Simulation summary

Q: What does PBEsol give for TiNi2Al (Fm-3m)?
A: The length of lattice vector a is 5.826 Å, the mass density is 6.457 g/cm³ and the mean nearest-neighbour distance is 2.523 Å.
Experimentally, it has a = 5.87 Å and a density of 6.38 g/cm³ (DO3).

Task: estimate the LDA result for rock-salt CsF (Fm-3m).
Answer: average high-frequency dielectric constant 2.529, isotropically averaged refractive index n(λ → ∞) 1.590 and n_e − n_o 0.000
Measurements on CsF (Fm-3m) find an electronic permittivity of 2.16 and a refractive index of 1.506 (cubic, single crystal, at 300 nm, 298 K).